- TlZn25PS25 (space group R3): r²SCAN magnetic moment 0.0 Bohr magnetons per atom
- C54 titanium digermanide, compare: elements: LDA DFT-LDA atomic volume 15.08 Å^3/atom, E_form calculated within the LDA -0.523 eV/atom [measured: volume = 15.97 Å³/atom (diffraction)]